First-principles data

| formula | symmetry | experimental value | functional | volume per atom [Å^3/atom] |
|---|---|---|---|---|
| Au4 Hf1 Mg3 | P4/mmm, #123 | - | r²SCAN | 18 |
| Na4Br3Cl | Pm-3m | - | LDA | 24 |
| Cu5 Pt6 Sb1 | Immm, #71 | - | r²SCAN | 14 |
| Bi1 In5 Mg2 | Pbam, #55 | - | PET-MAD-S 1.6 (machine-learned potential) | 25 |
| Co1 Pd1 | P2₁/m, #11 | - | PBEsol | 13 |
| NaCl-type ZrAs | - | ZrAs (P63/mmc): volume = 20.16 Å³/atom (diffraction) | PBEsol | 20 |
| Al1 As1 Ca1 O1 | P6₃mc, #186 | - | MACE-MPA-0+D3(BJ) (machine-learned potential) | 18 |
| ordered Ti₃Mo₀.₅W₀.₅Fe₂ | I4/mmm, #139 | - | r²SCAN | 14 |
| As1 Ba1 Ge1 P1 | I2₁2₁2₁, #24 | - | SOGGA11 | 27 |
| Ir2 Nb1 | I4₁/amd, #141 | - | OFR2 | 15 |
| BaSrCu2O3 | P-1 | - | MACE-MPA-0+D3(BJ) (machine-learned potential) | 20 |
| Hf1 Pd1 Si1 | P2₁/m, #11 | Hf1 Pd1 Si1 (Pnma): volume = 16.05 Å³/atom (diffraction) | PBEsol | 16 |
| C6 Nb1 Ta2 Ti5 | Amm2, #38 | - | HSE06 | 12 |
| As1 Cr3 Hf3 P2 | P6̄2m, #189 | - | r²SCAN | 15 |
| Au6InBi5 | R32 | - | HSEsol | 24 |
| B3 Ga1 N4 | P4̄3m, #215 | - | r²SCAN | 7 |
| Cu2HgGeTe2S2 | Fmm2 | - | PBEsol | 24 |
| Ba1 O3 V1 | R3̄m, #166 | - | MACE-MPA-0 (machine-learned potential) | 13 |
| Sr2Cu2Zn | C2/m | - | MACE-MPA-0 (machine-learned potential) | 26 |
| ordered Ga₀.₆Al₀.₄As₀.₈Sb₀.₂ | C2, #5 | - | PBEsol | 24 |
| HfTaSi2C4 | P3m1 | - | PET-OMat-S (machine-learned potential) | 13 |
| ordered ZnSe₀.₂₅Te₀.₂₅S₀.₅ | Cm, #8 | - | LDA | 21 |
| ordered Ta₀.₁₂₅Nb₀.₈₇₅ | I4/mmm, #139 | - | PBEsol | 18 |
| Ag4 Au1 Cu1 N2 Te8 | P4̄, #81 | - | vdW-DF3-opt1 | 26 |
| Ge3 Si3 Ta2 W1 | C2, #5 | - | PBEsol | 15 |
| Ga1 Mg1 | P6̄m2, #187 | Ga1 Mg1 (I41/a): volume = 19.16 Å³/atom (diffraction) | r²SCAN | 19 |
| Ag3 Au1 Pd4 Pt1 | Imm2, #44 | - | EAM (force field) | 16 |
| Ba6 Cu1 Ni1 | P3̄1c, #163 | - | PBEsol | 46 |
| Ni2 Pd1 Pt1 Sn4 | P4mm, #99 | - | r²SCAN | 18 |
| RbMn4CrS8 | Cm | - | PBEsol | 16 |
| Cs3K3TeS2Se3 | R3 | - | HSE06 | 41 |
| Al1 Au2 Zn2 | Cmc2₁, #36 | - | r²SCAN | 16 |